Simulation summary

compound, symmetry, method, remark, result, experiment
body-centered cubic molybdenum, -, r2SCAN meta-GGA, -, "near-Fermi-level density of states (DOS, window half-width ≈ 0.2 eV) 0.569 states/eV per atom; ⟨vF⟩ 8.244 10⁵ m/s", -
LiCaMg3B3N6, R-3m, DFT-LDA, doubtful: it includes the strain energy of another functional's geometry, "energy of mixing ΔE_mix (reference states: LiCa4B3N6 and LiMg4B3N6, both in space group Im-3m) -33.27 meV/atom", -
Zr2SO3, Pmn21, DFT (PBEsol), -, me* 0.46 m₀, -
GaAlB2N4, P3m1, DFT (PBE), without LO-TO splitting, highest Γ-point phonon frequency 1167 cm-1, -
CoNiSi, Pnma, DFT (PBEsol), -, cell parameter a 4.931 Å; length of lattice vector b 3.656 Å; lattice parameter c 7.003 Å; ρ 7.667 g cm⁻³; average nearest-neighbor distance 2.289 Å; min. internuclear distance 2.284 Å, "a = 4.964 Å (powder, Guinier X-ray diffraction, on the paper's own axes)"
CaAgCoAs2, I-4m2, PW91, not the ground state, "near-Fermi-level density of states (DOS, window half-width ≈ 0.2 eV) 0.747 states/eV per atom", -
Al3GaAs4, Pm-3m, PET-OMat-S (machine-learned potential), -, compression modulus 80 GPa, -
LiMg7, Im-3m, DFT (PBEsol), -, ρ 1.679 g cm⁻³; average nearest-neighbor distance 3.052 Å; cell parameter a 7.049 Å; mean Li–neighbor distance (8 nearest neighbors) 3.052 Å; mean Mg–neighbor distance (8 nearest neighbors) 3.052 Å, -